Simulation summary

We ran RPBE on In3Ru [P42/mnm, tetragonal] and found that its cell parameter a is 7.150 Å and its c-axis lattice parameter is 7.438 Å. Experimentally, it has a = 7.003, c = 7.247 Å (diffraction).
We ran RPBE on cubic Cs2F6KMn and found that its cell parameter a is 9.474 Å. Experiment gives it a = 9.067 Å (single crystal, single-crystal X-ray diffraction).
When PbBrF [P4/nmm] is calculated with HSE, the cell parameter a is 4.154 Å and the c-axis lattice parameter is 8.049 Å. Experiment gives it a = 4.18, c = 7.59 Å (PbFCl type).
We ran SCAN on USi2 [I41/amd] and found that its cell parameter a is 3.890 Å and its c-axis lattice parameter is 13.995 Å. Experiment gives USi2 (I41/amd) a = 3.98 Å (X-ray diffraction).
We ran GGA-PBEsol on Bi2WO6 [Pca21] and found that its cell parameter a is 5.451 Å, its unit-cell parameter b is 16.515 Å and its c-axis lattice parameter is 5.455 Å. Experiment gives Bi2WO6 (Pca21) a = 5.434, b = 16.432, c = 5.456 Å (296 K, diffraction, on the paper's own axes).
When post-perovskite CaO3Pt is calculated with vdW-DF3-opt2, the cell parameter a is 3.156 Å, the unit-cell parameter b is 9.853 Å and the c-axis lattice parameter is 7.362 Å. As measured, it has a = 3.126, b = 9.92, c = 7.351 Å (diffraction, on the paper's own axes).
We ran r²SCAN on rhombohedral antimony tritelluride and found that its cell parameter a is 4.307 Å and its c-axis lattice parameter is 32.456 Å. Measurements on it find a = 4.25, c = 30.4 Å (tellurantimony, tellurobismuthite type).
We ran MS2 on pyrite-type ruthenium(IV) sulfide and found that its cell parameter a is 5.633 Å. In the lab, it shows a = 5.59 Å (laurite, natural crystal, X-ray diffraction).
When caesium-I is calculated with r2SCAN0, the cell parameter a is 6.296 Å. In experiments on it, a = 6.045 Å (bcc, 0 K).
When BSb [F-43m] is calculated with r2SCAN+D4, the cell parameter a is 5.230 Å.
We ran vdW-DF2 on Nb3Au [Pm-3n] and found that its cell parameter a is 5.360 Å. When it is measured, a = 5.203 Å (W3O type (cP8), polycrystal, X-ray diffraction).
When cubic cadmium(II) sulfide [F-43m, cubic] is calculated with GGA-PBEsol, the cell parameter a is 5.824 Å. As measured, it has a = 5.818 Å.
We ran r²SCAN on LaAu [Pnma] and found that its cell parameter a is 7.645 Å, its unit-cell parameter b is 4.877 Å and its c-axis lattice parameter is 5.914 Å. Measurements on it find a = 7.605 Å (single crystal, 295 K, single-crystal X-ray diffraction, on the paper's own axes).
When B2 InPd is calculated with DFT-LDA, the cell parameter a is 3.214 Å. Experiment gives it a = 3.243 Å.
We ran vdW-DF3-opt2 on GeNa2S4Sr [R3c, rhombohedral] and found that its cell parameter a is 23.465 Å and its c-axis lattice parameter is 6.924 Å. As measured, it has a = 23.543, c = 6.946 Å (296 K, diffraction).
When SrB4O7 [Pmn21] is calculated with vdW-DF3-opt2, the cell parameter a is 10.718 Å, the unit-cell parameter b is 4.432 Å and the c-axis lattice parameter is 4.243 Å. Experiment gives SrB4O7 (Pmn21) a = 10.711, b = 4.427, c = 4.235 Å (diffraction, on the paper's own axes).
We ran r²SCAN on lanthanum tritelluride [Cmcm, orthorhombic] and found that its cell parameter a is 4.451 Å, its unit-cell parameter b is 27.229 Å and its c-axis lattice parameter is 4.405 Å. In the lab, LaTe3 (Cmcm) shows a = 4.392, b = 26.245, c = 4.417 Å (powder XRD, on the paper's own axes).
We ran r²SCAN on gillespite (BaFeO10Si4) and found that its cell parameter a is 7.527 Å and its c-axis lattice parameter is 16.245 Å. When it is measured, a = 7.495, c = 16.05 Å (gillespite, X-ray diffraction).
We ran PBE0 on Rh2Si [Pnma, orthorhombic] and found that its cell parameter a is 5.403 Å, its unit-cell parameter b is 3.921 Å and its c-axis lattice parameter is 7.330 Å. In the lab, Rh2Si (Pnma) shows a = 5.41, b = 3.93, c = 7.38 Å (X-ray diffraction, on the paper's own axes).
We ran revPBE on MoO7SeZn2 [P21, monoclinic] (remark: it relaxed far from the starting structure) and found that its cell parameter a is 5.440 Å, its unit-cell parameter b is 9.552 Å, its c-axis lattice parameter is 7.943 Å and its lattice angle β is 86.31 degrees.
When α-bismuth trioxide is calculated with MS2, the cell parameter a is 5.842 Å, the unit-cell parameter b is 8.130 Å, the c-axis lattice parameter is 7.455 Å and the lattice angle β is 112.62 degrees. In experiments on Bi2O3 (P21/c), a = 5.849, b = 8.166, c = 7.51 Å (monoclinic alpha, P21/c setting, on the paper's own axes).
We ran r2SCANh on AlC3Ta4 [P63/mmc, hexagonal] and found that its cell parameter a is 3.121 Å and its c-axis lattice parameter is 24.110 Å. Experimentally, AlC3Ta4 (P63/mmc) has a = 3.1, c = 24.1 Å (α).
When hercynite (ferrous aluminate) is calculated with PBE0, the cell parameter a is 8.138 Å. Experimentally, FeAl2O4 (Fd-3m) has a = 8.12 Å (H1_1 (spinel type), diffraction).
When ferrous chromite [Fd-3m, cubic] is calculated with rVV10, the cell parameter a is 8.414 Å. In experiments on it, a = 8.37 Å (H1_1 (spinel type), diffraction).
When MoSi2-type Al2Os is calculated with AM05, the cell parameter a is 3.149 Å and the c-axis lattice parameter is 8.306 Å. When Al2Os (I4/mmm) is measured, a = 3.162, c = 8.302 Å.
We ran BLYP on claudetite I (diarsenic trioxide) (remark: it relaxed far from the starting structure) and found that its cell parameter a is 4.803 Å, its unit-cell parameter b is 19.889 Å, its c-axis lattice parameter is 7.390 Å and its lattice angle β is 126.87 degrees. Experimentally, it has a = 4.546, b = 13.001 Å (X-ray diffraction, on the paper's own axes).
We ran GGA-PBE on zinc-blende boron monophosphide and found that its cell parameter a is 4.549 Å. Measurements on BP (F-43m) find a = 4.538 Å (zincblende, 298 K).
When pyrite-type silicon diphosphide [Pa-3, cubic] is calculated with rVV10, the cell parameter a is 5.804 Å. As measured, it has a = 5.704 Å (cubic pyrite-type, powder X-ray diffraction).
We ran PBE0 on AsCV2 [P63/mmc, hexagonal] and found that its cell parameter a is 3.081 Å and its c-axis lattice parameter is 11.140 Å. In experiments on AsCV2 (P63/mmc), a = 3.11, c = 11.3 Å (MAX phase).
When P2S6Sn [R3, rhombohedral] is calculated with r2SCAN0, the cell parameter a is 6.029 Å and the c-axis lattice parameter is 20.339 Å. Experimentally, it has a = 5.999, c = 19.424 Å (layered rhombohedral R3, hexagonal setting).
When perovskite NaO3Os is calculated with rVV10, the cell parameter a is 5.442 Å, the unit-cell parameter b is 7.646 Å and the c-axis lattice parameter is 5.373 Å. Measurements on NaO3Os (Pnma) find a = 5.384, b = 7.58, c = 5.328 Å (synchrotron powder XRD, on the paper's own axes).
We ran vdW-DF2 on FeB-type manganese monoboride and found that its cell parameter a is 5.570 Å, its unit-cell parameter b is 3.003 Å and its c-axis lattice parameter is 4.171 Å. When it is measured, a = 5.58, b = 2.98, c = 4.15 Å (room-temperature XRD, on the paper's own axes).